| crystal | space group | case | functional | remark | result | measured |
|---|---|---|---|---|---|---|
| monoclinic Li₂CoGeO₄ | No. 10 | - | SCAN | - | maximum atom-resolved spin moment 2.636 μB | - |
| orthorhombic CaMnO₃ | - | - | mBJ | not the ground state | maximum atom-resolved spin moment 2.498 μB | ordered moment = 2.7 μB (perovskite, for Mn, 97% of Mn as Mn4+) |
| Co2RhNiP2 | P-62m | +1% uniaxial strain along [0001] | r²SCAN | - | maximum atom-resolved spin moment 0.946 μB | - |
| monoclinic KLaCrO₃ | No. 5 | (001) plane strained biaxially by +1.6% | HSE06 | - | maximum atom-resolved spin moment 2.765 μB | - |
| MnP-type FeP | Pnma | +3% biaxial strain in the (010) plane | r²SCAN | - | maximum atom-resolved spin moment 1.416 μB; E_strain 24.34 meV/atom; mean in-plane stress σ∥ (positive = tensile) 10.88 GPa | unstrained FeP (Pnma): ordered moment = 0.37 μB (for Fe, 4.2 K, Fe II site) |
| tetragonal NaMnAs | No. 129 | (110) plane strained biaxially by -2.4% | GGA-PBE | - | maximum atom-resolved spin moment 3.216 μB | unstrained NaMnAs (P4/nmm): ordered moment = 4.01 μB (powder, for Mn, 14 K, neutron diffraction) |
| orthorhombic TiHf₂NbO₈ | No. 47 | - | SCAN | - | maximum atom-resolved spin moment 0.403 μB | - |
| triclinic Ag₅CrNi₄O₁₀ | No. 2 | - | r²SCAN | - | maximum atom-resolved spin moment 2.990 μB | - |
| tetragonal LiLaVO₄ | No. 129 | - | r²SCAN | - | maximum atom-resolved spin moment 0.940 μB | - |
| rhombohedral MnSe | No. 166 | (0001) plane strained biaxially by +2% | PBEsol+U | - | maximum atom-resolved spin moment 4.502 μB | - |
| hexagonal VMoGe₄ | No. 180 | - | GGA-PBE | - | maximum atom-resolved spin moment 0.320 μB | - |
| tetragonal LaTiAl₂O₆ | No. 121 | at the lattice parameters of LaYAl₂O₆ | GGA-PBE | - | maximum atom-resolved spin moment 0.861 μB | - |